DFT results

Formula & Space group & System & Functional & Calculated direct gap E$_g$,dir [eV] & experiment \\
\hline
hexagonal bismuth tellurochloride & P6$_3$mc, no. 186 & +1% biaxial strain parallel to (0001) & HSE06@PBE & 1.621 & unstrained BiTeCl (polar hexagonal layered, P63mc): band gap 0.7 eV (optical spectroscopy) \\